- calcium yttrium zirconium oxide (CaY2ZrO6) [#146], +6.75% [0001]/[11-20] shear strain: DFT (PBEsol) calculated band gap 4.48 eV
- Ag3Ti3Hf3Hg2Mg [#35]: HSE06 hybrid DFT density of states within about 0.4 eV of the Fermi level 0.357 states/eV per atom
- ordered Hf0.75Ti0.25P [#164]: LAK (remark: doubtful: it includes the strain energy of another functional's geometry) energy relative to the P3m1 order 2.876 meV/atom
- Ga3Te2Se2 [C2/m]: HSE06 hybrid DFT calculated band gap 0.00 eV
- neptunium sulfide (Np2S5) [#137]: HSE06 hybrid DFT calculated band gap 0.00 eV
- Zr-Rh-Co compound Zr5Rh4Co [#123]: DFT (PBEsol) formation energy -0.66 eV per atom
- La4Pt2Pd2As3P [C2], +1% biaxial strain in the (001) plane: r2SCAN meta-GGA (remark: doubtful) energy relative to the unstrained cell 3.325 meV/atom
- vanadium tin platinum sulfide (VSn2PtS8) [#10], -3.6% strain along [100], no Poisson relaxation: OFR2 density of states within about 0.4 eV of the Fermi level 0.293 states/eV per atom, spin polarisation near the Fermi level 55.46 %, largest spin moment on one atom 1.159 μB
- rhombohedral phosphorus, +1% strain along [1-100], no Poisson relaxation: DFT-LDA density of states within about 0.2 eV of the Fermi level 0.168 states/eV per atom, mean Fermi velocity 6.348 10⁵ m/s
- Zr-Sc-Ti-Sn compound ZrSc2Ti3Sn3 [#38]: r2SCAN meta-GGA volume 21.2 Å³ per atom
- wurtzite ZnSe [P63mc]: HSE06 hybrid DFT (remark: doubtful: it includes the strain energy of another functional's geometry) formation energy -0.86 eV per atom [measured: ZnSe (α, F-43m): formation enthalpy -170.5 kJ/mol (298.15 K, third-law evaluation, transpiration vapour pressure)]
- Fe-Pt-Pd compound FePtPd14 [#38]: r2SCAN meta-GGA volume 14.9 Å³ per atom
- strontium metasilicate [#221], under biaxial strain of -0.5% in the (001) plane: HSE06 hybrid DFT calculated smallest direct gap 5.529 eV, energy relative to the unstrained cell 0.639 meV/atom, mean in-plane stress, positive in tension -1.870 GPa
- Ti3TaSe6Te2 [#187]: HSE06+D3(BJ) (remark: doubtful: it includes the strain energy of another functional's geometry) formation energy -0.94 eV per atom
- cubic NbBaO3, under biaxial strain of -0.5% in the (111) plane: DFT (PBEsol) volume 13.5 Å³ per atom [measured: unstrained NbBaO3 (Pm-3m): volume 13.18 Å³/atom (diffraction)]
- In4AgCu3Hf4Mg4 [#215]: PET-MAD-S 1.6 (machine-learned potential) longitudinal speed of sound in a polycrystal 3.897 km/s, transverse speed of sound in a polycrystal 1.939 km/s, elastic Debye temperature 243.1 K
- Ta-V-W compound Ta2V3W [#166], (11-20) plane strained biaxially by +2%, remaining dimensions unchanged: r2SCAN meta-GGA energy relative to the unstrained cell 19.32 meV/atom, mean in-plane stress, positive in tension 9.498 GPa
- europium nickel antimonide (EuNi4Sb2) [#136]: DFT (PBEsol) net magnetic moment 0.97 μB per atom
- scandium hafnium phosphide (ScHfP2) [#166]: r2SCAN meta-GGA formation energy -1.58 eV per atom
- palladium monogermanide [#63]: LAK (remark: doubtful) mean Fermi velocity 8.151 10⁵ m/s
- Ca-Ag-Bi compound CaAgBi [#187]: GAM (remark: doubtful: it relaxed to a cell whose proportions differ from the given one's by over 8%) formation energy -0.23 eV per atom
- C4H7BrINS2 [#9], -4.5% axial strain in the [100] direction: rVV10 calculated band gap 2.19 eV
- Ru-Pt-Pd-Ni compound Ru2PtPdNi4 [#25], under biaxial strain of +2% in the (010) plane: r2SCAN meta-GGA volume 12.7 Å³ per atom
- Pd-Fe compound Pd3Fe7 [#12], non-spin-polarized: r2SCAN meta-GGA density of states within about 0.4 eV of the Fermi level 1.747 states/eV per atom, energy relative to the ferromagnetic start 1129 meV per Fe atom
- Ba2LaSbO6 [P4/mmm]: MACE-MPA-0 (machine-learned potential) (remark: without LO-TO splitting) highest zone-center phonon frequency 652 cm⁻¹
- barium copper oxide (BaCu3O4) [#65], +2.25% axial strain in the [001] direction: DFT-LDA (remark: doubtful) largest spin moment on one atom 0.000 μB
- Sc-Mn-Pd compound ScMn3Pd12 [#123]: DFT (PBEsol) volume 14.6 Å³ per atom
- Ti-Co-Al compound TiCo4Al3 [#123]: PET-OMat-S (machine-learned potential) bulk modulus 174 GPa
- chalcopyrite AgInSe2 [I-42d], +0.8% uniaxial strain along [001]: DFT (PBEsol) reflectance at 589 nm 32.20 %, refractive index at 589 nm 3.005, extinction coefficient at 589 nm 1.300, refractive index at 193 nm 1.676, extinction coefficient at 193 nm 1.947 [measured: unstrained AgInSe2 (chalcopyrite, I-42d): refractive index 2.62 (at 10600 nm)]
- Sr-Pd-Cu-Zn compound SrPdCuZn [#160]: MACE-MPA-0 (machine-learned potential) (remark: without LO-TO splitting) highest zone-center phonon frequency 184 cm⁻¹
- hafnium nickel silicide (HfNiSi2) [#63]: DFT (PBEsol) (remark: without LO-TO splitting) highest zone-center phonon frequency 514 cm⁻¹
- SnPbSTe [#119]: PET-OMat-S (machine-learned potential) (remark: without LO-TO splitting) highest zone-center phonon frequency 188 cm⁻¹